Computed values

We ran SOGGA on TiAl3-type Pd3In (I4/mmm) and found that its elastic Debye temperature is 296.1 K.
We ran MACE-MPA-0 (machine-learned potential) on In3Ga2N5 (I-4m2) and found that its bulk modulus is 122 GPa.
We ran HSE06 on Cd2ZnO2Cl2 (C2/m, No. 12) and found that its mean distance from the Cd site to its 3 nearest neighbours is 2.268 Å.
When BiNbO4 (P2/c, No. 13) is calculated with HSE06, the volume is 13.1 Å³/atom. Measurements on BiNbO4 (P-1) find a volume of 13.55 Å³/atom (diffraction).